According to PET-OMat-S (machine-learned potential), CsHF in C2/m (at 4.5 GPa) has an average volume per atom of 18.8 Å³/atom. According to DFT-PBEsol, mercury indium aluminum chloride (Hg2InAlCl4) in No. 8 has an average volume per atom of 29.9 Å³/atom. According to DFT-PBEsol, barium strontium oxide (BaSr3O4) in No. 221 (+1% biaxial strain in the (001) plane) has an average volume per atom of 18.2 Å³/atom. At the MS-B86bl level, copper gallium sulfide (Cu3GaS4) in No. 121 shows an average volume per atom of 18.2 Å³/atom. At the MEAM (force field) level, intermetallic MnCo3 in No. 221 shows an average volume per atom of 11.2 Å³/atom. According to DFT-HSE06, silver tin telluride (AgSn2Te3) in No. 71 (+1% uniaxial strain along [010]) has an average volume per atom of 29.1 Å³/atom. According to DFT-r2SCAN, BaCN2 in No. 166 has an average volume per atom of 20.4 Å³/atom. According to DFT-PBEsol, niobium vanadium silicide (Nb2VSi2) in No. 127 has an average volume per atom of 14.7 Å³/atom. At the DFT (LDA) level, cadmium oxide (CdO) in No. 186 shows an average volume per atom of 15.8 Å³/atom. In experiments on CdO (Fm-3m), the volume is 12.94 Å³/atom (diffraction). At the PET-OMat-S (machine-learned potential) level, scandium nickel carbide (ScNiC2) in No. 129 shows an average volume per atom of 10.3 Å³/atom. According to DFT (LDA), orthorhombic PtSi in No. 62 (-1.5% biaxial strain in the (100) plane) has an average volume per atom of 14.5 Å³/atom. In the lab, unstrained PtSi (Pnma) shows a volume of 14.95 Å³/atom (diffraction). According to DFT-PBEsol, CsSnTe2S in No. 1 has an average volume per atom of 37.1 Å³/atom. According to BLYP, intermetallic InGaBi2 in No. 115 has an average volume per atom of 39.7 Å³/atom. According to MACE-MPA-0 (machine-learned potential), scandium tin nitride (Sc6Sn2N) in No. 164 has an average volume per atom of 20.3 Å³/atom. At the DFT-PBEsol level, potassium calcium fluoride (K3Ca2F7) in No. 139 shows an average volume per atom of 17.8 Å³/atom. According to DFT-PBEsol, TiSi2-type RuAl2 has an average volume per atom of 13.7 Å³/atom. According to r²SCAN+rVV10, Pb2ZnO2Cl2 in No. 12 has an average volume per atom of 19.7 Å³/atom. At the HSEsol level, intermetallic Ta2Ti3Mn in No. 166 shows an average volume per atom of 15.5 Å³/atom. At the SevenNet-l3i5 (machine-learned potential) level, intermetallic Pt3In in No. 65 shows an average volume per atom of 16.7 Å³/atom. In experiments on Pt3In (Pm-3m), the volume is 15.86 Å³/atom (diffraction). At the DFT (LDA) level, Zn2Ge2P3Bi in No. 5 shows an average volume per atom of 21.4 Å³/atom. At the Hartree-Fock level, cubic spinel Ge3N4 (-2% uniaxial strain along [001]) shows an average volume per atom of 9.5 Å³/atom. According to HSE06+D3(BJ), Ti2Nb2SeS in No. 74 has an average volume per atom of 16.2 Å³/atom. At the DFT-PBEsol level, scandium indium nitride (ScIn2N3) in No. 44 shows an average volume per atom of 15.0 Å³/atom. At the r²SCAN+rVV10 level, lanthanum lutetium tantalum oxide (LaLuTa2O8) in No. 5 shows an average volume per atom of 12.7 Å³/atom. At the DFT-r2SCAN level, Cu2ZnSnS2Te2 in Fmm2 shows an average volume per atom of 24.0 Å³/atom. According to DFT-r2SCAN, MgCu2GeSe4 in No. 121 (-1.5% uniaxial strain along [001]) has an average volume per atom of 22.5 Å³/atom. According to DFT-PBEsol, CuGeBi in No. 156 has an average volume per atom of 20.8 Å³/atom. According to r²SCAN-L, RbMgSbCl6 in No. 149 has an average volume per atom of 30.7 Å³/atom. At the DFT-PBEsol level, Sc2O2Te in No. 164 shows an average volume per atom of 15.5 Å³/atom. At the optPBE-vdW level, Pb3SnS4 in C2/m (+1.5% biaxial strain in the (001) plane) shows an average volume per atom of 27.5 Å³/atom. At the DFT-r2SCAN level, potassium actinium lead selenide (KAcPb2Se4) in No. 139 shows an average volume per atom of 31.2 Å³/atom. At the HSE12 level, CuGeP2 in No. 122 shows an average volume per atom of 18.7 Å³/atom.